DFT results

crystal	symmetry	case	theory	remark	result	expt.
GaBiS2	R-3m	-	PET-OMat-S (machine-learned potential)	-	mean atomic volume 24 Å3/atom	-
TaVB3	Cmcm	-	PBEsol	-	density of electronic states g(E) within roughly 0.2 eV on either side of the Fermi level 0.329 states/eV per atom; modulus of rigidity (Hill average) 238.1 GPa; VRH-averaged elastic modulus E 566.8 GPa; ν (Hill average) 0.190; longitudinal wave velocity of the polycrystalline aggregate 7.992 km/s; speed of sound (shear waves, polycrystal) 4.942 km/s	-
Nb2CuC	P6_3/mmc	-	r²SCAN	-	a-axis length 3.132 Å; unit-cell parameter c 13.15 Å	a = 3.153, c = 13.587 Å (powder, X-ray diffraction)
Y4SbAsSe2	P2/m	Ge at the Sb position (GeSb), 1 in 4	r²SCAN+SOC	-	density of electronic states g(E) within roughly 0.4 eV on either side of the Fermi level 0.325 states/eV per atom	-
Be3Nb	R-3m	neutral vacancy on the Nb sublattice (VNb) (16-fold site), 48-atom cell, Nb-rich	LDA	doubtful: it includes the strain energy of another functional's geometry	defect formation energy 4.0 eV	-
ordered YSc1.5Al0.5N3	Pm	neutral vacancy on the Y sublattice (VY) (site 1 of 2), 24-atom cell, from the pure elements	PBEsol	-	defect formation energy 8.4 eV	-
Li4Sc3InTe8	C2/m	-	PET-OMAD-S (machine-learned potential)	-	speed of sound (shear waves, polycrystal) 2.121 km/s; Debye temperature from elastic wave velocities 239.8 K	-
CrPt4	I4/m	-	PBEsol	-	speed of sound (shear waves, polycrystal) 2.449 km/s; Debye temperature from elastic wave velocities 335.2 K	-
In3Ga3B2As8	Pm	Si substituting for In (site 1 of 3), 1 in 6	HSE06	doubtful	total spin moment per cell 0.000 Bohr magnetons; max. atomic spin moment m_s 0.000 Bohr magnetons	-
Hf2MnRh	P4/mmm	(110) surface plane, 11.2 Å film	HSE06	-	computed energy band gap 0.0 eV	-
Mg4Zr5	I4/mmm	neutral vacancy on the Zr sublattice (VZr) (next to 6 Mg and 6 Zr), 27-atom cell	r²SCAN	doubtful: the average over energy may be far from the value at the Fermi level itself, and can even change the other way	density of electronic states g(E) within roughly 0.4 eV on either side of the Fermi level 0.960 states/eV per atom	-
YPt3As	I4mm	(100) surface plane, 10.0 Å film	PBEsol	-	density of electronic states g(E) within roughly 0.2 eV on either side of the Fermi level 0.636 states/eV per atom	-
La4Zn3Ga	R-3m	-	r²SCAN	-	mean atomic volume 27 Å3/atom	-
Pt2PdGe4	R-3m	-	PBEsol	-	frequency of the lowest Γ-point optical mode (negative values denote imaginary frequencies) 34.04 cm-1	-
Cr6AlP	Pm-3	-	optB88-vdW+U	-	density of electronic states g(E) within roughly 0.4 eV on either side of the Fermi level 0.680 states/eV per atom	-
Nb4V2Mo3	P-3m1	(11-20) surface plane, 9.0 Å film	vdW-DF-cx	doubtful: it includes the strain energy of another functional's geometry	specific surface energy 2.9 J/m2	-
AgInBi	F-43m	(110) surface, 9.6 Å film	PBEsol	-	specific surface energy 0.5 J/m2	-
BeCd2ZnTe4	Cm	-	PBEsol	-	orientationally averaged effective hole mass (harmonic average) 0.242 m_0	-
BaPtBi3	P1	-	r²SCAN+SOC	-	density of electronic states g(E) within roughly 0.4 eV on either side of the Fermi level 0.497 states/eV per atom	-
ZrTi5N6	P4/mmm	-	HSE06	-	density of electronic states g(E) within roughly 0.4 eV on either side of the Fermi level 0.320 states/eV per atom	-
Li3AgBi4Zr2O8Se4	C222	-	MACE-MPA-0 (machine-learned potential)	-	mean atomic volume 16 Å3/atom	-
TiCo6Si6	P6/mmm	(10-11) surface plane, 3.6 Å film	PBEsol	-	electron work function 4.8 eV	-
Zr5AlSn3	P6_3/mcm	Si at the Al position (SiAl), 1 in 4	SG4	-	density of electronic states g(E) within roughly 0.4 eV on either side of the Fermi level 0.635 states/eV per atom	-
Sc6Ga2N	Fm-3m	(111) surface plane, 5.0 Å film	HSE06	-	density of electronic states g(E) within roughly 0.2 eV on either side of the Fermi level 1.015 states/eV per atom	-